Calculated properties

Calculations on cubic SnCa3 [No. 221] with r2SCAN meta-GGA yield a spin polarisation of the current, negative for the minority spin of 0.00 %, a lowest plasma frequency of any direction of 0.61 eV, a highest plasma frequency of any direction of 0.61 eV, a resistivity times mean free path of 364.1 10⁻¹⁶ Ω m², a resistivity times mean free path, along the best axis of 364.1 10⁻¹⁶ Ω m² and a resistivity times mean free path, along the worst axis of 364.1 10⁻¹⁶ Ω m².
Calculations on orthorhombic InLiS2 [No. 33] with derived from AMSET without the carriers' screening of phonons (r²SCAN's bands fitted to HSE06's, with spin-orbit coupling), and from the phonons' Boltzmann equation (r²SCAN) yield a peak figure of merit with holes at 600 K for the lattice scaled from 300 K of 0.108.
Calculations on rhombohedral Ni4SrO8 [No. 166] with r²SCAN+U yield a strongest infrared line of 535 cm⁻¹, a strength of the strongest infrared line of 3668 km/mol per formula unit, a strength per volume of all the infrared lines of 43.02 km/mol per Å³, a share of the strongest infrared line in the strength of all of 51 % and a highest vibration at Γ, without the longitudinal shift of 653 cm⁻¹.
As measured, YPtSb (F-43m) has a volume of 23.05 Å³/atom (diffraction). With HSEsol, we obtain for YPtSb [F-43m] a volume of 23.0 Å³/atom.
Calculations on monoclinic Zn2Sr3P4 [No. 12] with r²SCAN+rVV10 yield a free path beyond which half of the heat is carried at 300 K by the Boltzmann equation in r2SCAN of 33.2 nm and a share of the heat-carrying phonons' scattering that is by four-phonon collisions at 300 K by the Boltzmann equation in r2SCAN of 5.2 %.
With r2SCAN meta-GGA, we obtain for cubic RhMgP [No. 198] a net magnetic moment of 0.00 μB/atom.
Calculations on monoclinic Mo3Nd2O12 [No. 15] with r²SCAN with the gap of HSE06, with independent particles yield a film's extinction coefficient k at 193 nm of 1.20 and a film's refractive index n at 193 nm of 2.30.
With r2SCAN meta-GGA, we obtain for the (11-23) surface plane of rhombohedral InY3O6 [No. 148] a surface energy of 1.34 J/m2.
Calculations on the (213) surface plane of tetragonal SnZnCuAgSe4 [No. 82] with r²SCAN+rVV10 (remark: may be polar) yield a surface energy of 0.57 J/m2.
Experimentally, FeF2 (P42/mnm) has a volume of 12.16 Å³/atom (diffraction). With r²SCAN+U, we obtain for rutile-type FeF2 a volume of 12.3 Å³/atom.
Calculations on CaCuAs [P63/mmc] with AMSET without the carriers' screening of phonons (r²SCAN's bands fitted to HSE06's, with spin-orbit coupling) yield a share of polar phonons in the pure crystal's scattering of holes at 600 K of 98 %, a ratio of the best axis's peak power factor with holes at 600 K by AMSET to the worst axis's at that doping of 6.8, a peak power factor with holes at 600 K by AMSET along the best axis of 25.6 μW/(cm K²), a conductivity with 10¹⁹ holes per cm³ at 600 K by AMSET of 162 S/cm and a mobility with 10¹⁹ holes per cm³ at 600 K by AMSET of 101 cm²/(V s).
Calculations on triclinic Ru2Ca3O9 [No. 2] with r2SCAN meta-GGA yield a bulk modulus of 64 GPa.